PbBi4Ge5O18 in Pm
functional: r²SCANh
calculated band gap: 3.1 eV

Ag2GeO3 (silver metagermanate) in Pbcm
functional: DFT-r2SCAN
calculated band gap: 0.7 eV
experimental value: Ag2GeO3 (phase not stated): band gap = 1.8 eV

Hf8CuAu3 in P4/mmm
functional: DFT-r2SCAN
bulk modulus: 139 GPa

LuAu3Sc2O6 in P63/mcm
functional: DFT-r2SCAN
net moment: 0.0 μB per atom

Cu2GaAlTe4 in Pmn21
functional: DFT-HSE06
calculated band gap: 1.2 eV
experimental value: Cu2GaAlTe4 (alloy, I-42d): band gap = 1.65 eV (film, optical absorption)

La2WN4 in Aea2, elements: metals
functional: DFT-r2SCAN
energy of the cheapest swap of two unlike atoms: 4.84 eV

KLiAgSbSeS3 in P1
functional: r²SCAN+rVV10
volume: 25 Å³ per atom

NaZnP (0001) surface in P63/mmc
functional: DFT-r2SCAN
ionization potential: 2.1 eV

Rb2CuNbTe4 in C2, point defect V(Cu)^0, Cu-rich
functional: r²SCAN+rVV10
defect formation energy: 1.2 eV

BiMgZnO2(AsO4) in P21/m
functional: DFT-r2SCAN
bulk modulus: 101 GPa

GaV3O9 in C2/c
functional: G0W0 with spin-orbit coupling
calculated band gap: 4.5 eV

Cu3AsSe2S2 (30-1) surface in C2
functional: DFT-r2SCAN
work function: 5.5 eV

Zr2Ta2C3N in R-3m
functional: DFT-r2SCAN
density: 10.47 g/cm³
energy above competing phases: -6 meV/atom
cohesive energy: 7.98 eV/atom
states at Fermi level: 0.27 per eV per atom

Ca17AgMo5TcO36 in P1
functional: DFT-r2SCAN
energy of formation: -2.8 eV per atom

Ca8Ni15SiO24(O2)7(OH) in Pm
functional: r²SCAN+U
shear modulus: 33 GPa
Young's modulus: 87 GPa

CsY2Ru6Ge4As2 in I4/mmm
functional: DFT-r2SCAN
bulk modulus: 79 GPa

Sc2Cu2Ag in I4/mmm
functional: DFT-r2SCAN
volume: 17 Å³ per atom

LiPrSi2O6 in C2/c, (110) surface
functional: DFT-r2SCAN
surface energy: 0.8 J/m²

LiCuGa2O4 in P-3m1
functional: DFT-r2SCAN
net moment: 0.0 μB per atom

CsRbIn2S4 in C2/c
functional: DFT-HSE06
calculated least direct gap: 3.26 eV
calculated band gap with spin-orbit coupling: 3.23 eV

full-Heusler Ru2TiSn
functional: DFT-r2SCAN
shear modulus: 123 GPa
Young's modulus: 312 GPa

CaLa31O32Se8S16 in Pmm2
functional: DFT-r2SCAN
energy of formation: -3.1 eV per atom

Sr7Sn23Sb2O32 (010) surface in P1
functional: DFT-r2SCAN
remark: may be polar
surface energy: 0.4 J/m²

WSe in P63/m, (13-40) surface
functional: DFT-r2SCAN
work function: 5.4 eV